Computed values

[MS2] BGaP2 (space group P-4m2): volume = 16 Å³/atom
[EAM (force field)] L12 TiPd3: volume = 16 Å³/atom; vs expt.: volume 13.94 Å³/atom (diffraction)
[DFT-LDA] Ga2AlP2N (space group I-4m2, No. 119): volume = 17 Å³/atom
[GGA-PBE] NaCl-type NaI: volume = 35 Å³/atom; vs expt.: volume 33.90 Å³/atom (diffraction)
[PET-OMAD-S (machine-learned potential)] Hf2VN3 (space group P-3m1, No. 164): volume = 10 Å³/atom
[GGA-PBE] In3STe2 (space group P-3m1, No. 164): volume = 28 Å³/atom
[SevenNet-l3i5 (machine-learned potential)] C40 CrSi2 (space group P6222): volume = 12 Å³/atom; vs expt.: volume 12.02 Å³/atom (diffraction)
[r²SCAN] Cu, at 3 GPa: volume = 11 Å³/atom; vs expt.: Cu (Fm-3m) at ambient pressure: volume 11.81 Å³/atom (diffraction)
[rSCAN] CdZnO2 (space group P3m1): volume = 14 Å³/atom
[GFN1-xTB (tight binding)] GaAlAs2 (space group P3m1), at 2 GPa: volume = 22 Å³/atom
[MACE-MPA-0+D3(BJ) (machine-learned potential)] cubic perovskite CsCdCl3: volume = 29 Å³/atom; vs expt.: volume 28.12 Å³/atom (diffraction)
[GGA-PBEsol] Li5Cd2 (space group R-3m, No. 166): volume = 18 Å³/atom
[r²SCAN] IrAl3 (space group P63/mmc, No. 194), -3% biaxial strain in the (0001) plane: volume = 15 Å³/atom
[LAK] wurtzite AlN (space group P63mc), +2% biaxial strain in the (0001) plane: volume = 11 Å³/atom; vs expt.: unstrained AlN (P63mc): volume 10.43 Å³/atom (diffraction)
[PET-MAD-S 1.6 (machine-learned potential)] zinc-blende ZnS (space group F-43m, No. 216), -0.5% uniaxial strain along [111]: volume = 20 Å³/atom; vs expt.: unstrained ZnS (F-43m): volume 19.84 Å³/atom (diffraction)
[PET-OMat-S (machine-learned potential)] WZ AlAs: volume = 24 Å³/atom; vs expt.: AlAs (F-43m): volume 22.67 Å³/atom (diffraction)
[GGA-PBEsol] WC-type ZrTe: volume = 23 Å³/atom; vs expt.: volume 23.68 Å³/atom (diffraction)
[DFT-LDA] Li2CP2 (space group I4/mmm): volume = 23 Å³/atom
[GGA-PBEsol] AlB2-type TaB2: volume = 9 Å³/atom; vs expt.: volume 8.98 Å³/atom (diffraction)
[GGA-PBEsol] InGaN2 (space group R-3m), +2% uniaxial strain along [0001]: volume = 11 Å³/atom
[PET-OMAD-S (machine-learned potential)] c-BAs: volume = 14 Å³/atom; vs expt.: volume 13.63 Å³/atom (diffraction)
[MACE-MPA-0 (machine-learned potential)] W3Mo (space group P42/mmc): volume = 16 Å³/atom
[GFN1-xTB (tight binding)] InGaAlP3 (space group P3m1, No. 156): volume = 23 Å³/atom
[GGA-PBE] KYS2 (space group R-3m, No. 166), at 6 GPa: volume = 24 Å³/atom; vs expt.: KYS2 (R-3m) at ambient pressure: volume 25.54 Å³/atom (293 K, diffraction)